compound; symmetry; functional; atomic volume [Å3/atom]; experimental value
Mg₂NiRhO₆; R3, No. 146; r2SCAN+U; 10.0; -
Ba₂CoUO₆; Fm3̄m, No. 225; r2SCAN+U; 14.8; -
LaLuAl₂O₆; Pmc2₁, No. 26; DFT-r2SCAN; 10.5; -
ordered InTe₀.₅S₀.₅; Pmn2₁, No. 31; r2SCAN+rVV10; 28.3; -
LuPdPb; P6₃mc, No. 186; DFT-r2SCAN; 22.5; -
lithium hydrogen sulfide; Pmc2₁, No. 26; DFT-PBE; 16.0; volume = 15.81 Å³/atom (diffraction)
BaPd5Pb3; Cmcm; DFT-r2SCAN; 23.0; -
CoCl₂·2H₂O; C2/m, No. 12; DFT-r2SCAN; 11.5; -
NaMnInS₃; P2₁, No. 4; DFT-r2SCAN; 25.1; -
SrTa2O6; P4/mmm; DFT-r2SCAN; 13.7; SrTa2O6 (Pnma): volume = 13.12 Å³/atom (diffraction)
monoclinic ruthenium tetraphosphide; -; DFT-r2SCAN; 16.4; RuP4 (P-1): volume = 15.44 Å³/atom (diffraction)
ordered Hf₀.₅Zr₀.₅O; P6̄, No. 174; DFT-r2SCAN; 12.7; -
rhombohedral manganese bismuth selenide; -; r2SCAN+rVV10; 26.4; -
ordered Mg₀.₅Cd₀.₅I₂; R3̄m, No. 166; vdW-DF3-opt2; 34.7; -
cesium silver indium chloride double perovskite; Fm3̄m, No. 225; DFT-PBE; 30.3; volume = 28.68 Å³/atom (213 K, diffraction)
Tl₄Ti₃F₁₃; I4̄m2, No. 119; r2SCAN+U; 17.3; -